1. B2MoOs2Sc (space group #189): r2SCAN shear modulus 188.5 GPa, Young's modulus 465 GPa
2. Pb3Se4Tl2 (space group #166): r2SCAN formation energy -0.60 eV per atom
3. Ir6Mn6Ta (space group #65): r2SCAN density 14.88 g/cm³, energy above competing phases 29 meV/atom, states at Fermi level 0.50 per eV per atom
4. BaCl6Pd (space group #15): r²SCAN+rVV10 density 3.57 g/cm³, cohesive energy 3.36 eV/atom
5. K2MgSn (space group Cmcm): derived from HSE06 under pressure (with r²SCAN's cells and pressures) size of the slope of the HSE06 band gap with the logarithm of the volume 2.37 eV
6. CaIn2Te4 (space group #97): r2SCAN calculated least direct gap 1.24 eV
7. CoH6NaTh (space group #216): r²SCAN linear response magnon bandwidth by linear response 84 meV
8. BCr2O6Sb (space group #146): r2SCAN formation energy -2.17 eV per atom
9. MgN2Si (space group #166): HSE06 calculated least direct gap 6.82 eV, density 4.01 g/cm³, energy above competing phases 272 meV/atom; vs observed: MgN2Si (Pna21): smallest direct gap 6.35 eV (film, optical transmittance), density 3.12 g/cm³ (X-ray density, X-ray powder diffraction)
10. Br6Fe4O3 (space group #160): PBE calculated band gap 0.76 eV
11. AgCl3Mn (space group #221): r²SCAN+U largest atomic moment 4.39 μB, magnetisation 0.00 T, lead of parallel spins over the best other order -60 meV per magnetic atom
12. LuOBr (space group P4/nmm): r²SCAN+rVV10 shear modulus 30 GPa, Young's modulus 73 GPa